{"formula": "w-BN", "sg": "P63mc", "case": "-3% biaxial strain in the (0001) plane", "xc": "PBEsol", "remark": "without LO-TO splitting", "highest optical phonon frequency at Γ [cm⁻¹]": 1163, "lab value": "unstrained BN (hexagonal, AA' stacking, P63/mmc): highest zone-centre phonon = 1366 cm⁻¹ (Raman spectroscopy)"}
{"formula": "Mn2Fe5", "sg": "R-3m", "xc": "MEAM (force field)", "remark": "without LO-TO splitting", "highest optical phonon frequency at Γ [cm⁻¹]": 247}
{"formula": "Ag3BiO3", "sg": "R3c", "xc": "MACE-MPA-0 (machine-learned potential)", "remark": "without LO-TO splitting", "highest optical phonon frequency at Γ [cm⁻¹]": 481}
{"formula": "K2TeO3", "sg": "P-3", "case": "under biaxial strain of -4.5% in the (0001) plane, other dimensions fixed", "xc": "PBEsol", "remark": "without LO-TO splitting", "highest optical phonon frequency at Γ [cm⁻¹]": 765}
{"formula": "Zr4CAs4", "sg": "I4/mmm", "case": "-3.6% biaxial strain in the (001) plane", "xc": "PBEsol", "remark": "without LO-TO splitting", "highest optical phonon frequency at Γ [cm⁻¹]": 478}
{"formula": "FeB-type TiSi", "sg": "Pnma", "case": "+3% uniaxial strain along [001]", "xc": "PET-OMat-S (machine-learned potential)", "remark": "without LO-TO splitting", "highest optical phonon frequency at Γ [cm⁻¹]": 436}
{"formula": "PbCdSeTe", "sg": "R3m", "xc": "LDA", "remark": "without LO-TO splitting", "highest optical phonon frequency at Γ [cm⁻¹]": 138}
{"formula": "β-HgS", "sg": "F-43m", "xc": "MACE-MPA-0+D3(BJ) (machine-learned potential)", "remark": "without LO-TO splitting", "highest optical phonon frequency at Γ [cm⁻¹]": 169, "lab value": "HgS (F-43m): highest zone-centre phonon = 177 cm⁻¹ (film, optical spectra)"}